First-principles data

tetragonal trilithium vanadate (space group I4/mmm), keeping the Li3NbO4 lattice by GGA-PBEsol -> mean distance to the closest neighbouring atom 1.951 angstrom, average distance from the V site to its 6 nearest neighbors 1.955 angstrom
rhombohedral AgYIn2I6 (space group R3) by r²SCAN -> volume per atom 41.5 Å³/atom
KBe2BO3F2 (space group R32), started as C2 by HSE -> calculated E_gap 8.19 eV; vs expt.: optical gap 8.43 eV (UV absorption edge)
MnNi5Ga6 (space group Immm) by PET-OMat-S (machine-learned potential) (remark: not the ground state) -> ΔEf -0.30 eV atom⁻¹